Task: estimate the DFT-PBEsol result for Ba2Mg6Si3 (space group P-62m).
Answer: cell volume per atom 25.2 Å^3/atom

Task: estimate the PET-OMAD-S (machine-learned potential) result for trigonal Y$_3$PBi$_2$ (space group P-3m1).
Answer: cell volume per atom 27.2 Å^3/atom

Q: What does HISS give for tetragonal La$_4$AlInO (space group I4mm)?
A: The cell volume per atom is 29.9 Å^3/atom.

Q: What does r2SCAN+rVV10 give for tetragonal V$_2$CrCo (space group P4/mmm) (remark: doubtful)?
A: The cell volume per atom is 12.0 Å^3/atom.

Task: estimate the PET-OMAD-S (machine-learned potential) result for Cu7PtAu (space group Imm2).
Answer: cell volume per atom 12.5 Å^3/atom

Q: What does DFT-r2SCAN give for tetragonal YZnGa$_3$ (space group I4mm)?
A: The cell volume per atom is 18.5 Å^3/atom.

Task: estimate the PET-OMat-S (machine-learned potential) result for monoclinic BaNiGe$_2$ (space group P2$_1$/m).
Answer: cell volume per atom 22.1 Å^3/atom

Q: What does DFT-r2SCAN give for orthorhombic Hf$_6$TiMoC$_6$N$_2$ (space group Imm2)?
A: The cell volume per atom is 11.7 Å^3/atom.

Q: What does HISS give for orthorhombic BaSrHfS$_4$ (space group Cmmm)?
A: The cell volume per atom is 26.5 Å^3/atom.

Q: What does DFT-HSE06 give for rhombohedral magnesium hafnate (space group R-3)?
A: The cell volume per atom is 11.5 Å^3/atom.

Q: What does PET-MAD-S 1.6 (machine-learned potential) give for Ba4Au3 (space group P-1)?
A: The cell volume per atom is 41.8 Å^3/atom.

Q: What does DFT-r2SCAN give for orthorhombic Ni$_2$AsPO$_8$ (space group Imm2)?
A: The cell volume per atom is 8.8 Å^3/atom.

Q: What does DFT-r2SCAN give for monoclinic Ga$_4$AlBN$_4$BiSb (space group Cm)?
A: The cell volume per atom is 14.9 Å^3/atom.

Q: What does r2SCAN+rVV10 give for D019 WIr$_3$?
A: The cell volume per atom is 14.4 Å^3/atom.
Experiment gives WIr3 (P63/mmc) a volume of 14.35 Å³/atom (diffraction).

Task: estimate the r2SCAN+rVV10 result for ScZrRuCo (space group F-43m).
Answer: cell volume per atom 16.0 Å^3/atom

Q: What does MACE-MPA-0 (machine-learned potential) give for tetragonal Ta$_2$Ru (space group P4/mmm)?
A: The cell volume per atom is 16.7 Å^3/atom.

Q: What does DFT-r2SCAN give for monoclinic SrCaAu$_3$Ag (space group C2)?
A: The cell volume per atom is 24.2 Å^3/atom.

Task: estimate the revTPSS result for orthorhombic Mg$_2$TiGeN$_4$ (space group Pmn2$_1$).
Answer: cell volume per atom 12.1 Å^3/atom

Task: estimate the HSEsol+SOC result for monoclinic Sc$_6$Te$_5$ (space group C2/m).
Answer: cell volume per atom 24.7 Å^3/atom

Task: estimate the PET-OMat-S (machine-learned potential) result for orthorhombic ordered Ta$_{0.5}$Nb$_{0.5}$WCo$_3$Ni$_3$ (space group Imm2).
Answer: cell volume per atom 11.9 Å^3/atom

Q: What does DFT-r2SCAN give for orthorhombic ordered Mg$_{0.4}$Cd$_{0.6}$S$_{0.2}$Te$_{0.8}$ (space group Imm2)?
A: The cell volume per atom is 32.2 Å^3/atom.

Task: estimate the SevenNet-0 (machine-learned potential) result for rhombohedral Pb$_2$Cd$_2$SnSe$_5$ (space group R-3m).
Answer: cell volume per atom 26.9 Å^3/atom

Task: estimate the DFT-r2SCAN result for monoclinic CoCu$_2$ (space group P2/m).
Answer: cell volume per atom 11.3 Å^3/atom

Q: What does DFT-r2SCAN give for orthorhombic RuPd$_5$GeSi$_2$ (space group Amm2)?
A: The cell volume per atom is 14.5 Å^3/atom.